With r2SCAN+rVV10, we obtain for Zr4Ni4Ge3Si [P-43m] a calculated electronic band gap of 0.9 eV.
With r2SCAN, we obtain for monoclinic Ga5La3NbO14 [C2, #5] a calculated electronic band gap of 0.7 eV.
Calculations on Sc4Cr5Re2O28 [P1] with HSE06 yield a calculated electronic band gap of 3.6 eV.
With DD-r2SCANH with spin-orbit coupling, we obtain for tetragonal Bi2ILaO4 [P4/mmm, #123] a calculated electronic band gap of 2.1 eV.
Calculations on orthorhombic Cd2Li6Se12Si3Zn [Pmn2_1, #31] with HSE06 yield a calculated electronic band gap of 3.0 eV.
With HSE06, we obtain for orthorhombic InMgO5P [Pnnm, #58] a calculated electronic band gap of 4.4 eV.
With evGW0, we obtain for hexagonal ordered CaSe0.5S0.5 [P-6m2, #187] a calculated electronic band gap of 4.7 eV.
With r2SCAN, we obtain for orthorhombic BaNaPd [Pnma, #62] a calculated electronic band gap of 0.0 eV.
With HSE06, we obtain for monoclinic H5NNa2 [Cm, #8] a calculated electronic band gap of 4.2 eV.
Calculations on hexagonal OTl2 [P6_3/mmc, #194] with HSE06 yield a calculated electronic band gap of 0.9 eV.
With r2SCAN+rVV10, we obtain for tetragonal BIr3KSi2Th [P4/nmm, #129] a calculated electronic band gap of 0.0 eV.
With r2SCAN+U+rVV10, we obtain for monoclinic CuNaO2 [P2_1/c, #14] a calculated electronic band gap of 1.4 eV.
Calculations on monoclinic Cd2Cr3IrS8 [C2/m, #12] with HSE06 yield a calculated electronic band gap of 1.1 eV.
With r2SCAN+rVV10, we obtain for triclinic Cs9InN60Rb10 [P1, #1] a calculated electronic band gap of 3.9 eV.
With HSE06, we obtain for orthorhombic AuORb3 [Pnma, #62] a calculated electronic band gap of 1.1 eV.
With HSE06, we obtain for triclinic Al23GdGeO48Si5 [P1, #1] a calculated electronic band gap of 6.0 eV.
Calculations on tetragonal F48InSn7Ti8 [P4/mmm, #123] with HSE06 yield a calculated electronic band gap of 2.2 eV.
When GaSe (P63/mmc) is measured, the band gap is 2.0 eV. With HSE06, we obtain for beta-GaSe [P63/mmc] a calculated electronic band gap of 1.9 eV.
Calculations on orthorhombic ordered Mg0.5Cd0.5As2 [F222, #22] with DD-r2SCANH with spin-orbit coupling yield a calculated electronic band gap of 1.6 eV.
Calculations on triclinic NiO6Sc3 [P-1, #2] with r2SCAN yield a calculated electronic band gap of 0.5 eV.
With r2SCAN, we obtain for orthorhombic P6Sn2Sr5 [Pbam, #55] a calculated electronic band gap of 0.4 eV.
With HSE06, we obtain for In3W2Se7 [P-6] a calculated electronic band gap of 1.6 eV.
Calculations on B7AsO12 [P31] with HSE06 yield a calculated electronic band gap of 6.3 eV.
Calculations on tetragonal Br2ClCsRb2 [I4/mmm, #139] with r2SCAN+rVV10 yield a calculated electronic band gap of 4.9 eV.